Cs2K2OIBr (I4mm, No. 107), in the unit cell of Cs2Rb2OIBr / hybrid DFT (HSE06) / calculated smallest direct gap 2.446 eV
α-PbO (P4/nmm, No. 129) / rVV10 / calculated smallest direct gap 1.988 eV; vs measured: smallest direct gap = 2.84 eV (300 K, optical absorption)